First-principles data

| crystal | symmetry | system | method | V/N [Å³/atom] | experiment |
|---|---|---|---|---|---|
| AlNb3O6 | C2/m | - | DFT-r2SCAN | 11 | - |
| K4Zr3Sn2S10 | P-1 | - | r2SCAN+rVV10 | 25 | - |
| Na3AuS2 | R-3c | - | DFT-r2SCAN | 23 | volume = 23.31 Å³/atom (diffraction) |
| Zr2Mn3Co3Ir2 | R3m | - | DFT-r2SCAN | 15 | - |
| BaCd2P2 | P-3m1 | - | r2SCAN+rVV10 | 25 | - |
| 2H-tantalum diselenide | P63/mmc | - | rev-vdW-DF2 | 22 | volume = 21.58 Å³/atom (diffraction) |
| Ra2BaWO6 | R-3 | - | DFT-r2SCAN | 18 | - |
| K2GeBr6 | P-3m1 | - | rev-vdW-DF2 | 31 | - |
| NaSr | Cmcm | - | DFT-PBE | 47 | - |
| Cr4Be3 | P6/mmm | - | DFT-PBE | 10 | - |
| zircon-type samarium chromate(V) | - | - | r2SCAN+U | 14 | volume = 13.92 Å³/atom (diffraction) |
| Li3Hf3N5 | R3m | - | DFT-r2SCAN | 11 | - |
| MnCoSb | P4/nmm | - | DFT-r2SCAN | 17 | - |
| Li7Ca2N | P2/m | - | r2SCAN+rVV10 | 22 | - |
| Fe3ZnH | Pm-3m | - | DFT-r2SCAN | 10 | - |
| YAlSi | Cmcm | - | DFT-r2SCAN | 20 | volume = 19.57 Å³/atom (diffraction) |
| PdS2O7 | P21 | - | r2SCAN+rVV10 | 14 | - |
| UPtAs | P63/mmc | - | DFT-r2SCAN | 21 | - |
| RaPa2O6 | P4/mmm | - | DFT-r2SCAN | 18 | - |
| NiGaF6 | R-3 | - | r2SCAN+U | 11 | - |
| KMnI3 | Pnma | - | DFT-PBE | 37 | - |
| ilmenite-type MgGeO3 | R-3 | - | r2SCAN0 | 9 | volume = 9.67 Å³/atom (diffraction) |
| Sr2Eu2P2O | I4/mmm | - | r2SCAN+rVV10 | 25 | - |
| Cs2MnTe2 | Ibam | - | r2SCAN+rVV10 | 43 | volume = 43.20 Å³/atom (diffraction) |
| Rb4Th3O8 | R-3m | - | DFT-PBE | 22 | - |
| ThC7 | P-3m1 | spin-paired calculation | r2SCAN+rVV10 | 12 | - |
| HfAg2Cd | Fm-3m | - | DFT-r2SCAN | 19 | - |
| NaYSe2 | R-3m | - | HSEsol | 25 | - |
| BiSeCl | Pnma | - | r2SCAN+D3 | 28 | - |
| Rb3Bi2Br9 | P1 | - | DFT-r2SCAN | 42 | - |
| Cu2Si2O5 | P-1 | - | DFT-r2SCAN | 15 | - |
| FrMo3O8 | P-3m1 | - | DFT-r2SCAN | 20 | - |